RPBE gives cubic PtSi (F-43m, no. 216) (at 12 GPa) a cell volume per atom of 18.7 Å³/atom. As measured, PtSi (Pnma) at ambient pressure has a volume of 14.95 Å³/atom (diffraction).

DFT-PBE predicts that CsCl-type ScRu (+3% uniaxial strain along [110]) has a cell volume per atom of 16.7 Å³/atom. In the lab, unstrained ScRu (Pm-3m) shows a volume of 16.43 Å³/atom (diffraction).

DFT-PBEsol predicts that monoclinic HfTiO4 (C2/m, no. 12) (-1.5% uniaxial strain along [010]) has a cell volume per atom of 12.6 Å³/atom.

DFT (LDA) gives hexagonal GaS (+1.5% biaxial strain in the (0001) plane) a cell volume per atom of 21.1 Å³/atom. Measurements on unstrained GaS (P63/mmc) find a volume of 21.57 Å³/atom (diffraction).

PET-OMat-S (machine-learned potential) predicts that orthorhombic Li2SiO3 (Cmc21, no. 36) has a cell volume per atom of 10.1 Å³/atom. Experiment gives Li2SiO3 (Cmc21) a volume of 9.84 Å³/atom (diffraction).

DFT-PBE gives TiRh2Al (P4/mmm) a cell volume per atom of 14.3 Å³/atom.

DFT (LDA) gives layered perovskite Sr2MoO4 (I4/mmm, no. 139) a cell volume per atom of 13.5 Å³/atom.

SevenNet-l3i5 (machine-learned potential) predicts that orthorhombic Cs2Nb2I3Br3 (Amm2, no. 38) (+1% biaxial strain in the (001) plane) has a cell volume per atom of 41.2 Å³/atom.